Computed values

We ran HSEsol on BaCaTi2O6 (space group P4/mmm) and found that its calculated band gap is 3.3 eV.
We ran GGA-PBEsol on BaAgAs (space group P63/mmc) and found that its density is 6.635 g/cm³, its mean distance to the nearest neighbour is 2.906 Å, its lattice constant a is 4.566 Å, its lattice constant c is 8.876 Å and its mean distance from the Ba site to its 12 nearest neighbours is 3.446 Å. Experimentally, it has a = 4.607, c = 8.915 Å (powder XRD).
We ran SevenNet-0+D3(BJ) (machine-learned potential) on YIn3N4 (space group Pm-3m) and found that its volume is 13 Å³ per atom.
When Ti2Ni2GaP (space group R3m) is calculated with r²SCAN (remark: doubtful), the hole mass (harmonic mean over directions) is 0.928 m_e.